First-principles data

MgZrO3 in No. 161 by HSE06 => calculated band gap Eg 6.5 eV
YTiSbO6 in No. 33 by HSE06 => calculated band gap Eg 4.4 eV
Tl4RaSe7 in No. 31 by HSE06 => calculated band gap Eg 0.9 eV
ZnIn2SnN4 in No. 31 by r²SCAN+rVV10 => calculated band gap Eg 0.2 eV
tetragonal perovskite RbTaO3 in P4mm by r²SCAN => calculated band gap Eg 2.6 eV
(P2Cl2)(AsCl3)4 in P-1 by HSE06 => calculated band gap Eg 3.1 eV
IrP2 in No. 15 by HSE06 => calculated band gap Eg 1.1 eV [expt.: IrP2 (arsenopyrite, P21/c): optical gap 1.1 eV (single crystal, 295 K, contains 0.24 wt% Sn and 0.006 wt% Cu, optical absorption)]
BaSrSi in No. 216 by HSE06 => calculated band gap Eg 0.6 eV
MgSn2Sb2 in No. 36 by r²SCAN+rVV10 => calculated band gap Eg 0.0 eV
SrCaMn2Bi2H2 in No. 156 by HSE06 => calculated band gap Eg 1.2 eV
Cd11Ge2Te11 in No. 25 by HSE06 => calculated band gap Eg 0.9 eV
MnSc2Se2S2 in Cm by HSE06 => calculated band gap Eg 1.8 eV
Bi2Ge3Te6 in No. 166 by HSE06 => calculated band gap Eg 0.9 eV [expt.: band gap 0.24 eV (0 K)]
geikielite (MgTiO3) in No. 148 by HSE06 => calculated band gap Eg 5.3 eV [expt.: band gap 3.7 eV (298 K)]
ZrTiO4 in No. 15 by HSE06 => calculated band gap Eg 4.7 eV [expt.: ZrTiO4 (alloy, Pbcn): band gap 3.65 eV (diffuse reflectance at room temperature)]
Si3As4O12 in P1 by r²SCAN => calculated band gap Eg 4.3 eV
Pb2HfTiO6 in No. 99 by HSE06 => calculated band gap Eg 3.5 eV
Mg3Cu2H in I4/mmm by r²SCAN => calculated band gap Eg 0.0 eV
Se8S in No. 5 by HSE06 => calculated band gap Eg 1.8 eV
NbWS4 in No. 187 by vdW-DF3-opt2 => calculated band gap Eg 0.0 eV
BaCd4Al2 in No. 139 by r²SCAN => calculated band gap Eg 0.0 eV
MoAs2Te2 in No. 156 by HSE06 => calculated band gap Eg 1.0 eV
MgZn7Se8 in F-43m by HSE06 => calculated band gap Eg 2.5 eV
sulvanite-type Cu3VTe4 in P-43m by HSE06 with spin-orbit coupling => calculated band gap Eg 1.1 eV